[GGA-PBEsol] In2GaAs3 (Imm2), (100) surface, 4.2 Å film: surface formation energy = 0.48 J/m2
[GGA-PBEsol] TiSi3O8 (Cmmm), neutral vacant O site (site 1 of 3), supercell size: 24 atoms: avg. 1NN radial relaxation around the defect (+ outward, − inward) = -0.061 angstrom, displacement d_max of the most displaced host atom = 0.284 angstrom
[GGA-PBEsol] CdAg5In2 (I4/mmm): DOS within ~0.4 eV of E_F = 0.288 states/eV per atom
[GGA-PBEsol] BaAu2 (P6/mmm): lattice parameter along the a axis = 4.816 angstrom, c-axis length = 4.109 angstrom, theoretical density = 10.69 g/cm^3, mean nearest-neighbor separation = 3.006 angstrom, shortest interatomic distance d_min = 2.780 angstrom [lab value: a = 4.804, c = 4.119 Å]
[GGA-PBE] HfWN2 (P3), neutral vacant Hf site (3-fold site), supercell size: 36 atoms: DOS within ~0.4 eV of E_F = 0.243 states/eV per atom
[BLYP] C54 TiGe2 (Fddd) (remark: doubtful: it includes the strain energy of another functional's geometry): formation enthalpy = -0.09 eV atom⁻¹
[PBE+D3] Ge5SiP6 (Cm), ultrathin sheet, 2-layer stack: calculated smallest direct gap = 0.970 eV
[SCAN] Sb6STe8 (C2/m) (remark: doubtful: it includes the strain energy of another functional's geometry): formation enthalpy = -0.10 eV atom⁻¹
[revPBE] VMoNi4 (C2/m): cell volume per atom = 12.1 Å^3/atom
[GGA-PBEsol] KCrS2 (R-3m), (11-20) surface, 7.2 Å film: highest spin moment of any atom = 2.802 Bohr magnetons
[revPBE] LiMnO2 (P2/c), Co-on-Mn substitution, 1/8 substitution (remark: doubtful: it includes the strain energy of another functional's geometry): substitution energy = 2.62 eV
[PBE+D3(BJ)] Al2PSb (P3m1), (11-20) surface, 4.1 Å thick film: calculated smallest direct gap = 1.824 eV
[r²SCAN] Li2PbGeS4 (I-42m), Sb-on-Ge substitution, 1/4 substitution: total spin magnetic moment of the cell = 0.998 Bohr magnetons, highest spin moment of any atom = 0.130 Bohr magnetons
[PET-MAD-S 1.6 (machine-learned potential)] LiAgCl2 (R-3m), (11-20) surface, 7.4 Å thick film: surface formation energy = 0.35 J/m2
[HSE06@PBE] HfO2 (P42/nmc), (100) surface, 5.3 Å thick film: calculated energy band gap = 4.25 eV [lab value: bulk HfO2 (amorphous): band gap 5.7 eV (electron energy loss spectroscopy)]
[GGA-PBEsol] Nb3Au2, (001)-oriented slab, ~8 Å thick, outermost Au replaced by Hg: mean nearest-neighbor separation = 2.861 angstrom, thickness excluding van der Waals radii = 6.423 angstrom, substituent–host nearest-neighbor distance in the film = 2.957 angstrom
[GGA-PBE] rock-salt TiN (Fm-3m), (110) surface, 9.0 Å thick film: work function φ = 3.08 eV [lab value: TiN (Fm-3m): work function 3.75 eV]
[vdW-DF-cx] AuGe2, (311)-oriented slab, slab thickness of about 8 Å: work function φ = 4.61 eV
[GGA-PBE] TaWMoP3 (P3m1), neutral native Ta interstitial, supercell size: 24 atoms: DOS within ~0.4 eV of E_F = 0.464 states/eV per atom
[revPBE] AlBN2 (R3m), (11-20) surface, 8.6 Å thick film: ionisation energy = 4.92 eV
[GGA-PBEsol] rutile VO2, (001) surface, 5.6 Å thick film: surface formation energy = 1.25 J/m2
[PBE0@PBE] WMoO6 (Pmc21), ultrathin sheet, 2-layer stack (remark: doubtful): ionisation energy = 10.35 eV
[WC] WGe2 (I4/mmm), Ta-on-W substitution, 20% Ta-doped: DOS within ~0.4 eV of E_F = 0.329 states/eV per atom
[GGA-PBEsol] GaAlO3 (Cm), Sn-on-Ga substitution (6-fold site), 16.7% Sn-doped: calculated largest E_g near the Fermi energy = 2.468 eV, calculated energy gap between occupied and unoccupied states = 0.000 eV [lab value: GaAlO3 (alloy, R-3c): band gap 6.45 eV (film, XPS energy-loss onset)]